Q: What does WC give for hexagonal VB2 (-2.4% equibiaxial strain in (0001))?
A: The average volume per atom is 7.5 Å³/atom.
Experiment gives unstrained VB2 (P6/mmm) a volume of 7.93 Å³/atom (295 K, diffraction).

Task: estimate the PET-OMat-S (machine-learned potential) result for Dy2Pt5Si2 (P4/mmm).
Answer: G_Hill 53.38 GPa, isotropic Young's modulus in the Voigt–Reuss–Hill (VRH) scheme 143.7 GPa, C11 203.9 GPa, C12 102.6 GPa, C13 142.7 GPa and C33 246.2 GPa